compound; symmetry; case; observed; method; remark; result
Ti2GeSi; Pmma; -; -; HSE06; -; density of states within about 0.2 eV of the Fermi energy 0.242 states/eV per atom
SrTe; Pm-3m; on the lattice of BaTe; unstrained SrTe (Fm-3m): smallest direct gap = 3.6 eV (optical spectroscopy); HSE06; -; calculated band gap Eg 1.23 eV
ZrAu4Zn3; P4/mmm; -; -; PET-OMAD-S (machine-learned potential); without LO-TO splitting; highest-frequency Γ mode without LO–TO splitting 180 1/cm
LuCuSi; #186; -; -; HSEsol; -; calculated band gap Eg 0.00 eV
Ca3MgC6; #6; -; -; r2SCAN; -; calculated band gap Eg 1.38 eV
SnGe6C; #160; -; -; GAM; -; heat of formation 0.31 eV per atom
AgZn2GaSe4; #121; -; -; PET-OMat-S+D3(BJ) (machine-learned potential); -; lowest zone-centre optic mode frequency (negative when imaginary) 36.95 1/cm
ZrS2; #166; on the lattice of ZrSe2; unstrained ZrS2 (P-3m1): band gap = 1.78 eV (single crystal, optical absorption); HSE06; -; calculated band gap Eg 2.04 eV
RuAl2; #225; -; -; LDA; -; lowest zone-centre optic mode frequency (negative when imaginary) 269.6 1/cm
BaPtAl3; #107; -; -; PBEsol; -; heat of formation -0.60 eV per atom
YMoO3; Pnma; -1.2% uniaxial strain along [001]; -; r²SCAN+D3(BJ)-ATM; not the ground state; net spin moment 0.60 Bohr magnetons per atom
pyrite-type SnO2; Pa-3; -; SnO2 (P42/mnm): volume = 11.91 Å³/atom (diffraction); HISS; -; V/N 10.7 A^3/atom
MgMoSe4; #15; -; -; rVV10; -; heat of formation -0.45 eV per atom
V6RhSi; #200; -; -; HSE06; -; "density of states within about 0.2 eV of the Fermi energy 0.740 states/eV per atom; GH 100.6 GPa; Hill-averaged Young's modulus 263.5 GPa; single-crystal elastic constant C11 409.6 GPa; single-crystal elastic constant C12 142.1 GPa; single-crystal elastic constant C44 82.99 GPa"
Zn7Rh2; P-31m; -; -; r2SCAN; -; "phonon-limited basal-plane resistivity at 300 K 25.78 micro-ohm cm; ρc (phonon-limited, 300 K) 22.16 micro-ohm cm; EPC constant λ 0.715; mean free path of electrons at 300 K 4.907 nm"
PtNi3Al4; Cmmm; -; -; LAK; -; heat of formation -0.70 eV per atom
Hf2WAg; #123; -; -; HISS; -; calculated band gap Eg 0.00 eV
Cu3AsTe2Se2; C2; +3% uniaxial strain along [001], other dimensions held; -; HSEsol+SOC; -; calculated band gap Eg 0.00 eV
CsHBrI; #6; -; -; LDA; -; heat of formation -1.19 eV per atom
CoC2N2S2; #12; at 0.5 GPa; CoC2N2S2 (C2/m): ordered moment = 3.02 μB (for Co, at 1.5 K, by neutron diffraction, on a powder); PBE0; doubtful: the run may have ended in a false, metastable or unconverged electronic or spin state; largest on-site spin moment 0.898 Bohr magnetons
YSc2Cu3O6; #12; -; -; PBEsol; doubtful: it relaxed to a cell whose proportions differ from the given one's by over 8%; heat of formation -2.40 eV per atom
LiAlS2; #166; -; -; SCAN; doubtful: it includes the strain energy of another functional's geometry; heat of formation -1.45 eV per atom
PbHg3S4; I-42m; -; -; PBEsol; -; heat of formation -0.21 eV per atom
Zr2PtPd; #38; -; -; MACE-MPA-0 (machine-learned potential); -; "GH 40.50 GPa; Hill-averaged Young's modulus 110.3 GPa; polycrystalline Poisson's ratio ν (Hill average) 0.362; longitudinal acoustic velocity (polycrystalline average) 4.245 km/s; isotropic aggregate VS 1.972 km/s; ΘD (elastic) 246.5 K"
YMnPb; #194; -; -; rev-vdW-DF2; -; "density of states within about 0.2 eV of the Fermi energy 1.214 states/eV per atom; spin polarization ratio near the Fermi energy -51.61 %; largest on-site spin moment 3.457 Bohr magnetons"
InAgSe2; #10; -; -; vdW-DF2; -; density of states within about 0.2 eV of the Fermi energy 0.097 states/eV per atom
NaLu2NbO6; #146; -; -; SOGGA; -; calculated band gap Eg 3.71 eV
Ag2WSe4; #121; -; -; HSE06; -; "calculated min. direct gap 2.012 eV; directionally averaged hole effective mass (harmonic mean) 0.661 m_e"
MnNi7; #225; -; -; HSE06; -; "density of states within about 0.2 eV of the Fermi energy 0.359 states/eV per atom; spin polarization ratio near the Fermi energy -30.11 %; largest on-site spin moment 3.923 Bohr magnetons"
Ag3Cd; #221; on the lattice of Ag3In; -; PBEsol; -; lowest zone-centre optic mode frequency (negative when imaginary) 101.5 1/cm
AgAlGeSe3S; P1; -; -; HSE06; doubtful; directionally averaged hole effective mass (harmonic mean) 1.147 m_e
ordered Zn0.5Hg0.5Se; #156; on the lattice of CdHgSe2; -; SOGGA11; without LO-TO splitting; highest-frequency Γ mode without LO–TO splitting 172 1/cm